- FeSi-type RuSi (P213), +3% biaxial strain in the (001) plane: PBEsol (remark: without LO-TO splitting) top zone-centre optical mode 440 1/cm
- 2H-CrSe<sub>2</sub>, +1% biaxial strain parallel to (0001): GW (G0W0@PBE) calculated lowest direct band-gap energy E<sub>dir</sub> 0.971 eV; vs experimental value: CrSe2 (1H (trigonal prismatic) monolayer, P63/mmc): band gap 0.75 eV (monolayer, film, nanostructure, scanning tunneling spectroscopy)
- Pd1 Pt1 Si2 Ti2 (No. 31), +1% biaxial strain parallel to (100): r2SCAN energy difference ΔE with respect to the unstrained lattice 2.516 meV/atom, average in-plane stress (tensile positive) 2.868 GPa
- Co3 In1 N1 (No. 221): revPBE enthalpy of formation 0.05 eV atom⁻¹